Calculated properties

At the PBEsol level, Y2Fe2CGe2 (space group C2/m) shows a volume of 15.6 Å³ per atom.
According to optB88-vdW, Al1 Ga1 Rh2 Ta2 (space group #187) (remark: doubtful: it includes the strain energy of another functional's geometry) has a formation energy of -0.53 eV per atom.
According to SCAN, YBa2Au3O6 (space group P4/mmm) has a theoretical band gap of 0.00 eV.
According to HSE06, delafossite cuprous aluminate (space group #166) (+2% uniaxial strain along [0001]) (remark: doubtful: two programs disagree under PBEsol) has a hole mass (harmonic mean over directions) of 2.757 m_e. In experiments on unstrained CuAlO2 (delafossite 3R, R-3m), the hole mass is 0.9 m_e (single crystal, in the basal plane, 300 K, ARPES).
At the r2SCAN level, Cs1 Na2 Nb1 O4 (space group #121) shows a mean electron effective mass of 0.63 electron masses.
At the PBEsol level, Al4 In1 P4 Sb1 (space group #160) (+3% biaxial strain in the (0001) plane, other dimensions held) (remark: doubtful) shows a mean electron effective mass of 0.37 electron masses.
At the PBEsol level, Ag3 Bi1 Na1 Rb2 Sb1 (space group #160) shows a volume of 32.7 Å³ per atom.
At the BEEF-vdW level, Al1 N2 Zr7 (space group #225) shows a volume of 18.6 Å³ per atom.